DFT results

- SrPtZn (P63/mmc), Ga incorporated on the Zn sublattice (GaZn), 1 in 8: HSE (remark: doubtful: it includes the strain energy of another functional's geometry) substitution energy -0.4 eV
- Sr2Au (Pnnm), (001) surface, 4.5 Å film: r2SCAN+SOC density of states within about 0.2 eV of the Fermi level 0.815 states/eV per atom
- CsMg4P2As (P4/mmm), Si incorporated on the As sublattice (SiAs), 1 in 4: r²SCAN net spin moment of the cell 0.999 μB, largest spin moment on one atom 0.120 μB
- Ti3Cu4Si2 (P-62m), neutral Ti-on-Cu antisite defect (TiCu) (9-fold site), 27-atom cell, from the pure elements: vdW-DF-cx (remark: doubtful: it includes the strain energy of another functional's geometry) formation energy 1.5 eV
- Fe6GaSi (P4/mmm), In incorporated on the Ga sublattice (InGa), 1 in 4: GGA-PBEsol density of states within about 0.4 eV of the Fermi level 0.928 states/eV per atom, spin polarisation near the Fermi level -7.05 %, net spin moment of the cell 43.21 μB, largest spin moment on one atom 2.575 μB
- LaIrAl3 (I4mm), Gd incorporated on the La sublattice (GdLa), 1 in 5: HISS density of states within about 0.4 eV of the Fermi level 0.465 states/eV per atom, spin polarisation near the Fermi level 0.66 %, net spin moment of the cell 7.364 μB, largest spin moment on one atom 7.156 μB
- Hf2NbSe3Te3 (P1): r2SCAN+D3(BJ) density of states within about 0.4 eV of the Fermi level 0.415 states/eV per atom
- HfV8W3 (P3m1), neutral W vacancy (Vac_{W}) (next to 3 Hf, 12 V and 1 W), 36-atom cell, from the pure elements: r2SCAN+rVV10 formation energy 6.4 eV
- SrSnS2 (Pmn21), (100) surface, 10.4 Å film: HSE computed band gap 1.0 eV
- In3Al2N3P2(0 1 0) surface (Cm), 3.6 Å film: GGA-PBEsol electron affinity 3.7 eV
- La5Pd5Zn2 (C2/m): r2SCAN+SOC density of states within about 0.4 eV of the Fermi level 0.624 states/eV per atom
- Sc2Ni3Cu3 (R32): PBEsol+DMFT largest lasting moment of a d shell in the paramagnet 0.052 μB, largest instantaneous moment of a d shell 0.977 μB, mass enhancement of the quasiparticles 1.163
- Cd2OS(1 1 0) surface (Cmc21), 3.5 Å film: HSE surface energy 0.3 J/m2
- Ga2AsSb(0 1 0) surface (Pmn21), 16.7 Å film: HSE computed smallest direct gap 1.052 eV; vs experiment: bulk GaAs0.5Sb0.5 (alloy, F-43m): band gap 0.81 eV
- KAuCl2 (C2/m), (100) surface, 12.2 Å film: LDA ionization energy 6.5 eV
- ThTl2F6 (P-62m), neutral Tl interstitial, 27-atom cell: r²SCAN largest shift of a host atom 1.013 Å
- MgTi4N5 (Immm), (010) surface, 4.2 Å film: EV93 density of states within about 0.2 eV of the Fermi level 0.338 states/eV per atom
- InGa2Al2P5 (I-4m2): LDA computed smallest direct gap 1.216 eV
- Ag3AuHg2O8 (P-1): optB88-vdW mean electron effective mass 1.73 m_e
- BaAgP (P63/mmc): HSE volume 26 Å³/atom; vs experiment: volume 25.76 Å³/atom (diffraction)
- Ni5Ge(0 1 0) surface (Cmmm), 5.2 Å film: HISS (remark: doubtful) work function 4.6 eV
- wurtzite MnTe(11-20) surface (P63mc), 6.6 Å film: LDA (remark: not the ground state) density of states within about 0.2 eV of the Fermi level 0.606 states/eV per atom, spin polarisation near the Fermi level -41.47 %, largest spin moment on one atom 4.198 μB
- TaMo6(1 0 0) surface (I4/mmm), 6.3 Å film: EAM (force field) surface energy 2.5 J/m2
- 5H-CaAlSi (P-6m2), Ti substituting for Ca (site 3 of 3), 1 in 15: r²SCAN density of states within about 0.4 eV of the Fermi level 0.326 states/eV per atom